DFT results

crystal	symmetry	experiment	functional	result
RbK2LiI4	Cmcm	-	r²SCAN+rVV10	cell volume per atom 41.6 Å³/atom
Ba$_{2}$SrZr$_{2}$O$_{7}$	I4/mmm	-	r2SCAN meta-GGA	electron effective mass m* 0.57 m₀
RhBi$_{2}$	Pnnm	-	r²SCAN+rVV10	Rh 4d orbital occupancy per atom 8.5; E$_{F}$-referenced center of mass of the occupied Rh 4d partial DOS -2.49 eV; Bi 6s orbital occupancy per atom 1.8; E$_{F}$-referenced center of mass of the occupied Bi 6s partial DOS -11.02 eV; Bi 6p orbital occupancy per atom 3.1; E$_{F}$-referenced center of mass of the occupied Bi 6p partial DOS -2.96 eV
LiCuIn$_{2}$Se$_{4}$	I$\bar{4}$	LiCuIn2Se4 (alloy, I-42d): band gap = 1.5 eV	HSE06 hybrid DFT	computed minimum direct band gap 1.56 eV; computed E$_{gap}$ with SO coupling 1.51 eV